DFT results

Task: estimate the LDA result for SnGa2GeP4 (Fmm2) (at the lattice parameters of SnIn2GeP4).
Answer: density of states N(E) averaged over approximately EF ± 0.2 eV 0.299 states/eV per atom

Q: What does r²SCAN give for Zr4NiIrGe2Si2 (Cm)?
A: The calculated density is 8.041 g/cc, the average nearest-neighbour interatomic distance is 2.533 Å, the cell parameter a is 10.18 Å, the unit cell dimension b is 3.929 Å, the unit-cell edge length c is 9.604 Å and the angle between the a and c axes of the conventional cell is 118.5 deg.

Task: estimate the GGA-PBEsol result for Ti4Mn3Ru (Pmmm).
Answer: longest Ru–neighbour distance in the first coordination sphere 2.615 Å

Task: estimate the r²SCAN result for Cu2Se3 (R-3m).
Answer: calculated bandgap energy 0.0 eV

Task: estimate the r²SCAN result for YHg2Ga2 (I4/mmm).
Answer: density of states N(E) averaged over approximately EF ± 0.2 eV 0.192 states/eV per atom

Task: estimate the GGA-PBEsol result for B20 CrGe (under uniaxial strain of -1.5% in the [111] direction).
Answer: cell parameter a 4.689 Å, calculated density 8.029 g/cc, average nearest-neighbour interatomic distance 2.374 Å, distance from chromium to the closest atom in its first coordination shell 2.354 Å, longest Cr–neighbour distance in the first coordination sphere 2.920 Å and strain averaged over the two transverse directions 0.398 %
As measured, unstrained CrGe (P213) has a = 4.796 Å (single crystal, powder X-ray diffraction).

Task: estimate the SG4 result for Mg3In2Ge3 (Immm) (at the lattice parameters of Mg3In2Sn3).
Answer: density of states N(E) averaged over approximately EF ± 0.2 eV 0.432 states/eV per atom

Q: What does HSE give for Pb6CdSnSe8 (P2/m) (under uniaxial strain of -1% in the [100] direction)?
A: The calculated bandgap energy is 0.4 eV.

Q: What does vdW-DF3-opt2 give for V3B2 (P4/mbm) (-0.8% (001) biaxial strain)?
A: The density of states N(E) averaged over approximately EF ± 0.2 eV is 0.350 states/eV per atom, the energy difference ΔE with respect to the unstrained lattice is 2.295 meV/atom and the ⟨σ∥⟩ (tension positive) is -4.860 GPa.

Q: What does r²SCAN+rVV10 give for Zr4TiMg5 (P4/mmm) (+2% (001) biaxial strain)?
A: The density of states N(E) averaged over approximately EF ± 0.2 eV is 0.623 states/eV per atom.

Task: estimate the GGA-PBEsol result for NiSi (P4/mmm).
Answer: cell parameter a 2.618 Å, unit-cell edge length c 3.209 Å, calculated density 6.552 g/cc and average nearest-neighbour interatomic distance 2.450 Å
Experiment gives NiSi (B31 (MnP type), Pnma) a density of 5.86 g/cm³.

Task: estimate the r²SCAN result for Mg2Cu3Si-type Mn2Co3Ge.
Answer: transverse sound velocity vt of the polycrystalline aggregate 2.785 km/s and Debye characteristic temperature from elastic data 396.9 K

Task: estimate the HISS result for TaRuFeAl (F-43m).
Answer: calculated direct gap Eg,dir 1.753 eV, directionally averaged hole effective mass (harmonic mean) 0.429 mₑ, arithmetic mean of the Voigt and Reuss shear moduli 179.6 GPa, modulus of elasticity (Hill average) 438.0 GPa, elastic stiffness constant C11 477.3 GPa and elastic stiffness constant C12 151.5 GPa

Task: estimate the r²SCAN result for cotunnite HfO2 (Pnma) ((001) in-plane biaxial strain of +3%, no out-of-plane cell relaxation).
Answer: electron band mass 1.12 mₑ

Q: What does r²SCAN give for Ti2ZrRuN4 (P-6m2) (at 3 gigapascals)?
A: The volumetric change is -1.196 %.

Task: estimate the SCAN+rVV10 result for Cs5AuO2Te (P4/mmm) (under uniaxial strain of -0.75% in the [001] direction) (remark: doubtful).
Answer: directionally averaged hole effective mass (harmonic mean) 1.904 mₑ

Q: What does vdW-DF give for Hf4ZrS8Te2 (C2/m)?
A: The calculated bandgap energy is 0.0 eV.

Q: What does r²SCAN+D3(BJ) give for C5H8F4N2O (C2/c) (at 0.5 GPa)?
A: The lowest Γ-point phonon frequency excluding acoustic modes (imaginary reported as negative) is 24.37 1/cm.

Q: What does optPBE-vdW give for Ta3V2Mo4 (P-3m1) (remark: doubtful: it includes the strain energy of another functional's geometry)?
A: The formation energy is -0.1 eV/atom.

Q: What does PET-OMat-S (machine-learned potential) give for Nb5Mo (Cmmm)?
A: The lowest Γ-point phonon frequency excluding acoustic modes (imaginary reported as negative) is 111.7 1/cm.

Q: What does LDA give for Pd2Au3CoIn3 (P-62m) (at 5 gigapascals)?
A: The density of states N(E) averaged over approximately EF ± 0.2 eV is 0.538 states/eV per atom, the spin polarization ratio near the Fermi energy is -36.13 % and the largest local spin magnetic moment μ_spin is 1.438 Bohr magnetons.

Task: estimate the r²SCAN result for Lu2InGaC2O2 (P3m1) (remark: without LO-TO splitting).
Answer: ω_max(Γ) 639 1/cm

Q: What does TM give for SrAuAs (P-6m2)?
A: The calculated bandgap energy is 0.0 eV.

Task: estimate the r²SCAN result for SnPb5S2Se4 (C2/m) (remark: doubtful).
Answer: directionally averaged hole effective mass (harmonic mean) 0.128 mₑ